First-principles data

orthorhombic BiAgSeF2 (Cmcm) by PET-MAD-S 1.6 (machine-learned potential) → formation energy per atom -1.4 eV per atom
monoclinic GaSbO4 (P21/c) by PBEsol → speed of sound (shear waves, polycrystal) 3.864 km/s, θ_D from elastic constants 577.6 K
orthorhombic AlZnAsO (Pca21) by r2SCAN → formation energy per atom -1.1 eV per atom
rhombohedral Pt (R-3m) by EAM (force field) → atomic volume 15 Å³/atom [lab value: Pt (Fm-3m): volume 15.08 Å³/atom (diffraction)]
tetragonal SnCaS2 (P4/mmm) by PBEsol → atomic volume 23 Å³/atom
orthorhombic AlTiSi (Cmcm) by PBEsol+DMFT → calculated bandgap 0.0 eV
ZrSi2C3 (Imm2) by HSE06 → electron effective mass 0.34 m₀
rhombohedral IrKS2 (R3m) by PBEsol → θ_D from elastic constants 311.4 K
tetragonal Pd4Zr3Sb4 (I-42m) by PBEsol (remark: without LO-TO splitting) → maximum zone-center phonon frequency (no LO-TO splitting) 224 cm⁻¹
orthorhombic TiTaSi2 (Amm2), at the lattice parameters of ZrTiSi2 by rev-vdW-DF2 → density of states within about 0.2 eV of the Fermi energy 0.682 states/eV per atom, Fermi velocity averaged over the Fermi surface 3.610 10⁵ m/s
monoclinic SnY2Se4 (C2/m) by r2SCAN → static dielectric constant ε_0 41
tetragonal ZnPt2ScBa (I-4m2) by SevenNet-0 (machine-learned potential) → atomic volume 23 Å³/atom
hexagonal Ni2W (P6/mmm) by AM05 → atomic volume 12 Å³/atom
orthorhombic GaAgTi (Amm2), at the lattice parameters of ScAgGa by HSE03 → density of states within about 0.4 eV of the Fermi energy 0.675 states/eV per atom
stannite-type SnZnCu2Se4 by HISS → calculated bandgap 1.0 eV [lab value: SnZnCu2Se4 (kesterite): band gap 1.0 eV (direct)]
trigonal Zn2MgO3 (P3m1) by PBEsol → atomic volume 12 Å³/atom
cubic PbZnBa2 (Fm-3m) by PBEsol (remark: without LO-TO splitting) → maximum zone-center phonon frequency (no LO-TO splitting) 87 cm⁻¹
tetragonal Zn4FeMn (P4/mmm) by PBEsol → cell length a 2.626 angstrom, c-axis lattice parameter 11.14 angstrom, density 8.047 g cm⁻³, average nearest-neighbor distance 2.581 angstrom
monoclinic HfZn2O4 (C2/m), biaxial ε_∥ = +1%, (010) plane by MACE-MPA-0+D3(BJ) (machine-learned potential) → atomic volume 13 Å³/atom
orthorhombic GaZnAg2 (Fmmm) by PBEsol → density of states within about 0.4 eV of the Fermi energy 0.278 states/eV per atom, highest Γ-point phonon frequency of the simulation cell 182.2 cm⁻¹
rhombohedral PtCoF6 (R-3), biaxial ε_∥ = +0.8%, (10-10) plane by r2SCAN+rVV10 → calculated bandgap 1.7 eV
monoclinic Al5Cu (C2/m) by MACE-MPA-0 (machine-learned potential) (remark: without LO-TO splitting) → maximum zone-center phonon frequency (no LO-TO splitting) 297 cm⁻¹
BiNbO4 (C2) by HSE06 (remark: doubtful: two programs disagree under PBEsol) → unit-cell parameter b 5.667 angstrom
orthorhombic Al4P2AsSb (Amm2), biaxial ε_∥ = -0.75%, (001) plane by PET-OMat-S+D3(BJ) (machine-learned potential) → average κ_L at 300 K 26.43 W/(m·K), κ_l,avg (300 K, no isotope scattering) 26.76 W/(m·K)